Formula & Symmetry & System & Method & Remark & Result & measured \\
\hline
palladium nickel oxide PdNiO2 & R-3m, rhombohedral & - & HSE06 & doubtful: the run may have ended in a false, metastable or unconverged electronic or spin state & theoretical electronic band gap 0.00 eV & - \\
gallium sulfide GaS & R-3m, rhombohedral & uniaxial strain ∥ [11-20]: -3%, transverse dimensions constant & MACE-MPA-0+D3(BJ) (machine-learned potential) & - & elastic strain energy 7.447 meV/atom; σ (uniaxial, tension positive) -3.739 GPa & - \\
CdSn2O5 & Cmcm & - & SevenNet-l3i5 (machine-learned potential) & - & E_f -1.45 eV/atom & - \\
Cu2HgZrSe2Te2 & Fmm2, orthorhombic & (100) biaxial strain, ε = +2% & LDA & - & elastic strain energy 5.492 meV/atom; average in-plane stress (tensile positive) 1.731 GPa & - \\
strontium lead selenide Sr3PbSe4 & P4/mmm, tetragonal & (001) biaxial strain, ε = -1% & r2SCAN & - & lowest zone-centre optic mode frequency (negative when imaginary) 32.81 cm⁻¹; one-third of the trace of the high-frequency dielectric tensor 6.923; orientationally averaged refractive index in the long-wavelength limit 2.631 & - \\
copper indium telluride CuInTe2 & R3m, rhombohedral & - & MACE-MPA-0 (machine-learned potential) & - & volume 31.2 Å³/atom & CuInTe2 (I-42d): volume 29.33 Å³/atom (diffraction) \\
zirconium tungsten germanide ZrWGe & P-62m, hexagonal & - & PET-OMAD-S (machine-learned potential) & - & lowest zone-centre optic mode frequency (negative when imaginary) 108.9 cm⁻¹ & - \\
Na2PdO2 & R-3m & - & r2SCAN & - & volume 16.2 Å³/atom & - \\